Simulation summary

With r²SCAN, we obtain for NaCd2GaO4 (space group #121) an average volume per atom of 14.7 Å^3/atom.
Calculations on ordered Sc0.5In0.5N (space group #156) (-3.6% uniaxial strain along [0001]) with SevenNet-l3i5 (machine-learned potential) yield an average volume per atom of 14.8 Å^3/atom.
Calculations on TaV5C4 (space group P4/m) with GGA-PBEsol yield an average volume per atom of 9.6 Å^3/atom.
Calculations on TaCo (space group #123) with GGA-PBEsol yield an average volume per atom of 13.7 Å^3/atom.
Calculations on TaPd2Au (space group #166) with OFR2 yield an average volume per atom of 16.0 Å^3/atom.
Calculations on TiWAlC (space group #187) (-1% uniaxial strain along [1-100]) with r²SCAN yield an average volume per atom of 13.3 Å^3/atom.
Calculations on cubic Laves phase YNi2 with GGA-PBEsol yield an average volume per atom of 14.7 Å^3/atom. When it is measured, the volume is 15.04 Å³/atom (diffraction).
Calculations on ZrNb2MoGe4 (space group #166) with PET-OMAD-S (machine-learned potential) yield an average volume per atom of 16.8 Å^3/atom.